DFT results

Formula; Space group; System; Functional; Remark; Result; observed
Mg2Y3Sc; P4/mmm; -; r²SCAN; -; ΔHf -0.1 eV/atom; -
Nb5Au; P4/mmm; -; HSE; -; DOS within ~0.2 eV of EF 0.781 states/eV per atom; -
ScCuCoGa; F-43m; -; GGA-PBEsol; without LO-TO splitting; highest-frequency Γ mode without LO–TO splitting 275 cm-1; -
tetragonal BaTiO3; P4mm; ε_biax = -1.6% in the (110) plane; GGA-PBEsol; without LO-TO splitting; highest-frequency Γ mode without LO–TO splitting 506 cm-1; unstrained BaTiO3 (tetragonal perovskite, P4mm): highest zone-centre phonon = 520 cm⁻¹ (powder, 300 K, Raman spectroscopy)
MgZrNi2; Fm-3m; -; HSE; -; lowest zone-center optical phonon frequency (negative if imaginary) 107.0 cm-1; -
SrGeSeO6; P312; -; r²SCAN; without LO-TO splitting; highest-frequency Γ mode without LO–TO splitting 738 cm-1; -
BaCaMo4O8; Amm2; uniaxial strain ε = +1.2% along [001]; r²SCAN; without LO-TO splitting; highest-frequency Γ mode without LO–TO splitting 610 cm-1; -
Y4Pt3Pd; P4/mmm; -; r²SCAN; -; "phonon-limited in-plane resistivity ρab at 300 K 12.01 μΩ-cm; phonon-induced electrical resistivity in the c direction at 300 K 11.54 μΩ-cm; total EPC strength λ 0.382; conduction-electron mean free path at 300 K 8.608 nm"; -
RhPdO2 delafossite; -; uniaxial strain ε = -3% along [11-20]; PET-OMat-S (machine-learned potential); -; cell volume per atom 12 Å3/atom; -
NaIF2; P63/mmc; -; r²SCAN; -; ΔHf -1.9 eV/atom; -
NbWRu6Si4; I4/mmm; -0.5% uniaxial strain along [001]; PET-OMAD-S (machine-learned potential); without LO-TO splitting; highest-frequency Γ mode without LO–TO splitting 410 cm-1; -
V6AlGe; Pm-3; -; r²SCAN; -; theoretical energy gap 0.0 eV; -
Kr; Pm-3n; -; HSE06+D3; without LO-TO splitting; highest-frequency Γ mode without LO–TO splitting 53 cm-1; -
ThNF; R-3m; -; GGA-PBEsol; -; lowest zone-center optical phonon frequency (negative if imaginary) 100.1 cm-1; -
Ga3AlN4; R3m; -; PET-OMat-S (machine-learned potential); -; lowest zone-center optical phonon frequency (negative if imaginary) 105.3 cm-1; -
Hf2TiRu3Fe3Pb3; Imm2; -; GGA-PBEsol; -; lowest zone-center optical phonon frequency (negative if imaginary) 83.63 cm-1; -